Calculated properties

Formula & Space group & System & Functional & Remark & Cell volume per atom [Å³/atom] & measured \\
\hline
InGaB$_{2}$N$_{4}$ & Pm & - & MACE-MPA-0 (machine-learned potential) & - & 10.9 & - \\
full-Heusler MnPd$_{2}$Sb & - & - & MACE-MPA-0 (machine-learned potential) & - & 17.0 & volume 16.57 Å³/atom (diffraction) \\
B1 KF & - & - & PBEsol & - & 18.7 & volume 19.11 Å³/atom (diffraction) \\
Na$_{2}$YAuCl$_{6}$ & Fm$\bar{3}$m & at a pressure of 4 GPa & PBE & - & 27.0 & - \\
InGa$_{2}$AlSb$_{4}$ & R3m & -1% (11$\bar{2}$0) biaxial strain & PET-OMAD-S (machine-learned potential) & - & 29.8 & - \\
SnTi5N8 & R-3m & - & PBE & - & 11.5 & - \\
SnP$_{2}$ & Pa$\bar{3}$ & - & PBEsol & - & 20.8 & - \\
spinel CuCr$_{2}$S$_{4}$ & - & - & PBEsol & - & 16.3 & volume 16.86 Å³/atom (diffraction) \\
InGa$_{2}$AlO$_{6}$ & R3 & -1.5% (0001) biaxial strain & MACE-MPA-0 (machine-learned potential) & - & 10.2 & - \\
α-Hg$_{2}$MoO$_{4}$ & C2/c & ε_[001] = +0.8%, uniaxial & rev-vdW-DF2 & - & 16.6 & - \\
AgNaO & P4/nmm & - & LDA & - & 13.8 & AgNaO (I-4m2): volume 17.37 Å³/atom (diffraction) \\
Na$_{2}$H$_{2}$OS & Pm & - & SevenNet-l3i5+D3(BJ) (machine-learned potential) & doubtful: it relaxed to a cell whose proportions differ from the given one's by over 8% & 13.4 & - \\
HfZr$_{2}$SnO$_{8}$ & Amm2 & - & CHGNet 0.3.0 (machine-learned potential) & - & 11.7 & - \\
B2NAs & P-6m2 & - & GFN1-xTB (tight binding) & doubtful: it relaxed to a cell whose proportions differ from the given one's by over 8% & 13.7 & - \\
IrNi$_{3}$Si$_{4}$ & Pm & - & PET-OMat-S (machine-learned potential) & - & 12.8 & - \\
AgCuPdSn & Pm & +2.4% (100) biaxial strain & r2SCAN & - & 16.6 & - \\
NbTiAl10 & P312 & - & PBE & - & 16.3 & - \\
CoCu$_{3}$Al$_{8}$ & C2 & - & PBEsol & - & 14.2 & - \\
Fe$_{2}$CoMnB$_{4}$ & Pm & - & PBEsol & - & 7.8 & - \\
CuPt-ordered In2PAs & R3m & - & GFN1-xTB (tight binding) & - & 27.2 & - \\
K & Im$\bar{3}$m & - & PET-OMAD-S (machine-learned potential) & - & 70.5 & volume 72.23 Å³/atom (78 K, diffraction) \\
pyrite-type ZnSe$_{2}$ & - & - & LDA & - & 19.9 & - \\
IrCuAl$_{2}$ & P4/mmm & -1% (100) biaxial strain & PET-OMat-S (machine-learned potential) & - & 13.4 & - \\
BaSrTi$_{2}$O$_{6}$ & Pm & - & vdW-DF-cx & - & 12.4 & - \\